Simulation summary

- Ba2SnPbO6 (C2/m), +1% uniaxial strain along [100]: DFT (PBEsol) volume 15 A^3/atom
- copper aluminum gallium sulfide (Cu$_{3}$Al$_{2}$GaS$_{6}$) (C2/m): LDA+U excess enthalpy over a mechanical mixture of R$\bar{3}$m CuGaS$_{2}$ and R$\bar{3}$m CuAlS$_{2}$ 1.398 meV atom⁻¹
- kotulskite (palladium monotelluride): optB88-vdW lowest Γ-point phonon frequency excluding acoustic modes (imaginary reported as negative) 73.00 1/cm
- half-Heusler ScPtSb (F$\bar{4}$3m): PET-OMat-S (machine-learned potential) directionally averaged lattice thermal conductivity κ$_{L}$ at 300 K 10.99 W/(m·K), average lattice thermal conductivity of the isotopically pure crystal at 300 K 11.06 W/(m·K)
- palladium platinum sulfide (PdPt$_{3}$S$_{4}$) (Fmmm): TM (remark: doubtful: the gap is so narrow that the bands may be inverted) directional harmonic mean hole mass ⟨1/m$_{h}$*⟩⁻¹ 0.412 m_e
- In2Ga5As7 (I-4m2): TM (remark: doubtful: it includes the strain energy of another functional's geometry) E$_{form}$ -0.2 eV atom⁻¹
- YCo2Si2 (I4/mmm): r2SCAN meta-GGA calculated density 6.050 g/cm3, average nearest-neighbor distance 2.404 angstrom, lattice parameter a 3.852 angstrom, c-axis lattice parameter 9.728 angstrom, avg. NN distance at the Co site (4 neighbors) 2.254 angstrom [experiment: a = 3.888, c = 9.734 Å (powder, X-ray diffraction)]
- strontium gold antimonide (SrAuSb) (P$\bar{6}$m2), -1.6% uniaxial deformation along [11$\bar{2}$0]: BEEF-vdW volume 30 A^3/atom [experiment: unstrained SrAuSb (P63/mmc): volume = 27.40 Å³/atom (diffraction)]
- intermetallic Al$_{2}$RuGa$_{3}$ (R$\bar{3}$m): DFT (PBEsol) lowest Γ-point phonon frequency excluding acoustic modes (imaginary reported as negative) -89.48 1/cm
- Al$_{6}$NP$_{2}$As$_{3}$ (P3m1): r2SCAN meta-GGA E$_{form}$ -0.6 eV atom⁻¹
- Zr2TiS3H3I3 (Cm): r²SCAN+D3(BJ) CBM effective mass 1.21 m_e
- potassium tribromide (P$\bar{1}$): optB86b-vdW (remark: doubtful: it includes the strain energy of another functional's geometry) E$_{form}$ -1.2 eV atom⁻¹